Computed values

Task: estimate the DFT-PBEsol result for hexagonal HfZrN2 in P-6m2 ([0001] axis strained by -3%, remaining dimensions unchanged).
Answer: electronic DOS in a window of about ±0.4 eV centered on the Fermi energy 0.225 states/eV per atom, strain-induced change in total energy 19.52 meV per atom and uniaxial tensile stress (negative in compression) -18.37 GPa

Q: What does rSCAN give for Na2IrO3 in C2/m?
A: The electronic DOS in a window of about ±0.4 eV centered on the Fermi energy is 0.350 states/eV per atom, the spin polarization ratio near the Fermi energy is -70.03 % and the maximum site-projected spin moment is 0.609 μ_B.
When it is measured, the ordered moment is 0.22 μB (for Ir, zigzag order, neutron diffraction).

Task: estimate the DFT (r2SCAN) result for hexagonal ScCr2 in P63/mmc.
Answer: electronic DOS in a window of about ±0.4 eV centered on the Fermi energy 1.339 states/eV per atom

Q: What does DFT-PBEsol give for rhombohedral B13C2 (external pressure of 8 GPa)?
A: The electronic DOS in a window of about ±0.4 eV centered on the Fermi energy is 0.219 states/eV per atom.

Task: estimate the DFT-PBE result for trigonal In3Ga3N4As2 in P3m1.
Answer: electronic DOS in a window of about ±0.4 eV centered on the Fermi energy 0.080 states/eV per atom

Q: What does RPBE give for hexagonal Li9Si4 in P63/mmc?
A: The electronic DOS in a window of about ±0.4 eV centered on the Fermi energy is 0.208 states/eV per atom.

Q: What does DFT-PBEsol give for hexagonal Nb3AlC2 in P63/mmc?
A: The electronic DOS in a window of about ±0.4 eV centered on the Fermi energy is 0.286 states/eV per atom.

Task: estimate the DFT (LDA) result for orthorhombic MnCoNi2 in Pmmm.
Answer: electronic DOS in a window of about ±0.4 eV centered on the Fermi energy 1.454 states/eV per atom and maximum site-projected spin moment 2.426 μ_B

Q: What does rev-vdW-DF2 give for tetragonal Fe2PCl in P4mm (lattice fixed to that of Mn2PCl)?
A: The electronic DOS in a window of about ±0.4 eV centered on the Fermi energy is 1.068 states/eV per atom and the maximum site-projected spin moment is 1.621 μ_B.

Q: What does revPBE give for hexagonal Ir6MoSi6 in P6/mmm?
A: The electronic DOS in a window of about ±0.4 eV centered on the Fermi energy is 0.444 states/eV per atom, the spin polarization ratio near the Fermi energy is 17.89 % and the maximum site-projected spin moment is 1.460 μ_B.

Q: What does DFT (LDA) give for tetragonal Ag4SnSe2S2 in P-421m (remark: doubtful)?
A: The electronic DOS in a window of about ±0.4 eV centered on the Fermi energy is 0.132 states/eV per atom.

Q: What does vdW-DF give for tetragonal Zn5Sn7 in I4mm?
A: The electronic DOS in a window of about ±0.4 eV centered on the Fermi energy is 0.462 states/eV per atom.

Q: What does DFT (r2SCAN) give for tetragonal Ti8N5 in P-4m2?
A: The electronic DOS in a window of about ±0.4 eV centered on the Fermi energy is 0.548 states/eV per atom.

Q: What does DFT-PBE give for hexagonal TaZn2 in P63/mmc ((0001) plane strained biaxially by -1%) (remark: doubtful)?
A: The electronic DOS in a window of about ±0.4 eV centered on the Fermi energy is 0.507 states/eV per atom.

Q: What does vdW-DF2 give for cubic FeO2 in Fd-3m?
A: The electronic DOS in a window of about ±0.4 eV centered on the Fermi energy is 0.699 states/eV per atom, the spin polarization ratio near the Fermi energy is -99.56 % and the maximum site-projected spin moment is 1.817 μ_B.

Q: What does optB88-vdW give for trigonal Pb2Si4C3Ge3 in P3m1?
A: The electronic DOS in a window of about ±0.4 eV centered on the Fermi energy is 0.249 states/eV per atom.

Task: estimate the DFT-PBE result for Mn3AgN in P-4m2 (-1% biaxial strain in the (001) plane).
Answer: electronic DOS in a window of about ±0.4 eV centered on the Fermi energy 0.809 states/eV per atom, maximum site-projected spin moment 3.130 μ_B, strain-induced change in total energy 2.082 meV per atom and average in-plane stress (σxx + σyy)/2 (tensile > 0) -2.371 GPa
In experiments on unstrained Mn3AgN (Pm-3m), the ordered moment is 3.1 μB (for Mn).

Task: estimate the DFT (r2SCAN) result for rhombohedral Ta5NbN6 in R3.
Answer: electronic DOS in a window of about ±0.4 eV centered on the Fermi energy 0.222 states/eV per atom

Q: What does DFT-PBE give for cubic Mn in I-43m (remark: doubtful)?
A: The electronic DOS in a window of about ±0.4 eV centered on the Fermi energy is 1.246 states/eV per atom, the spin polarization ratio near the Fermi energy is 5.37 % and the maximum site-projected spin moment is 2.803 μ_B.
In experiments on it, the ordered moment is 0.6 μB (for Mn).

Q: What does DFT (r2SCAN) give for trigonal Hf3ReS4Se4 in P3m1 (external pressure of 4 GPa)?
A: The electronic DOS in a window of about ±0.4 eV centered on the Fermi energy is 0.284 states/eV per atom and the maximum site-projected spin moment is 0.001 μ_B.

Q: What does DFT (r2SCAN) give for trigonal MoC in P3m1?
A: The electronic DOS in a window of about ±0.4 eV centered on the Fermi energy is 0.429 states/eV per atom.

Task: estimate the DFT-PBEsol result for orthorhombic Ti3MoAl8 in Amm2 (ε_[100] = +1.5%, uniaxial).
Answer: electronic DOS in a window of about ±0.4 eV centered on the Fermi energy 0.569 states/eV per atom, strain-induced change in total energy 1.571 meV per atom and uniaxial tensile stress (negative in compression) 2.351 GPa

Q: What does revPBE give for orthorhombic Au3CuSn4 in Pmma?
A: The electronic DOS in a window of about ±0.4 eV centered on the Fermi energy is 0.360 states/eV per atom.

Task: estimate the DFT (LDA) result for tetragonal TiNb2N3 in P4/mmm (applied [110]–[001] shear of +2.25%).
Answer: electronic DOS in a window of about ±0.4 eV centered on the Fermi energy 0.463 states/eV per atom